Simulation summary

orthorhombic NbMo3 in Immm, #71 was studied in HSE03, where its volume equals 15.9 Å³/atom.
tetragonal Al2SnS in I-42d, #122 was studied in r2SCAN, where its volume equals 24.7 Å³/atom.
Within PBEsol, In3GaAs2Sb2 in Fmm2 (+0.75% biaxial strain in the (001) plane) is found to have a volume of 29.9 Å³/atom.
Experiment gives Bi (R-3m) a volume of 35.38 Å³/atom (diffraction). Within MACE-MPA-0 (machine-learned potential), simple cubic Bi in Pm-3m is found to have a volume of 35.1 Å³/atom.
TiV5Ge2 in P-4m2 (at 12 GPa) was studied in PET-OMat-S (machine-learned potential), where its volume equals 13.0 Å³/atom.
Sn2BiScSe2S3 in Cm (+3.6% biaxial strain in the (001) plane) was studied in PBEsol, where its volume equals 26.9 Å³/atom.
orthorhombic Mn2CoSn3 in Cmmm, #65 was studied in r2SCAN (remark: doubtful), where its volume equals 19.3 Å³/atom.
Within r2SCAN, monoclinic ordered PbMnS0.5Te1.5 in C2/m, #12 (remark: not the ground state) is found to have a volume of 27.7 Å³/atom.
In experiments on CO2 (Pa-3) at ambient pressure, the volume is 14.82 Å³/atom (150 K, diffraction). CO2 in Pnma (at 3 GPa) was studied in r2SCAN+D4, where its volume equals 11.6 Å³/atom.
orthorhombic CAuClSe in Cmcm, #63 ((010) biaxial strain, ε = -1%) was studied in r2SCAN+D3(BJ), where its volume equals 25.9 Å³/atom.
Within PET-OMat-S (machine-learned potential), Ba2BiBr in R-3m (-1% biaxial strain in the (0001) plane) is found to have a volume of 44.5 Å³/atom.
ScIn3AlN5 in Imm2 (+3% biaxial strain in the (001) plane) was studied in GAM, where its volume equals 15.1 Å³/atom.
Measurements on NaYO2 (C2/c) find a volume of 13.62 Å³/atom (diffraction). rhombohedral NaYO2 in R-3m, #166 was studied in HSE06, where its volume equals 13.8 Å³/atom.
Within r2SCAN+rVV10, MoRu3Ni2 in Amm2 (+1% uniaxial strain along [100]) is found to have a volume of 12.9 Å³/atom.
Experiment gives LaZn (Pm-3m) a volume of 26.37 Å³/atom (diffraction). Within r2SCAN, LaZn in Pm-3m is found to have a volume of 26.4 Å³/atom.
Within PBEsol, orthorhombic Hg3Ag in Pmm2, #25 is found to have a volume of 20.6 Å³/atom.